{"formula": "CsNa2Cu3P2", "sg": "R-3m", "xc": "HSEsol", "volume [Å³/atom]": 21.7}
{"formula": "VO", "sg": "Pmmn", "measured": "VO (Fm-3m): volume = 8.74 Å³/atom (diffraction)", "xc": "HSE06", "volume [Å³/atom]": 9.8}
{"formula": "YMnPO", "sg": "P4/nmm", "xc": "r2SCAN", "volume [Å³/atom]": 16.2}
{"formula": "ScBr3", "sg": "R-3", "xc": "r2SCAN+D4", "volume [Å³/atom]": 30.6}
{"formula": "LuHf2B6", "sg": "P6/mmm", "xc": "r2SCAN", "volume [Å³/atom]": 10.2}
{"formula": "double perovskite LiBa2OsO6", "measured": "volume = 13.31 Å³/atom (diffraction)", "xc": "r2SCAN", "volume [Å³/atom]": 13.3}
{"formula": "Cu2B2S3", "sg": "P31m", "xc": "PBE", "volume [Å³/atom]": 15.1}
{"formula": "SnWO4", "sg": "C2", "measured": "SnWO4 (Pnna): volume = 13.65 Å³/atom (diffraction)", "xc": "r2SCAN", "volume [Å³/atom]": 15.7}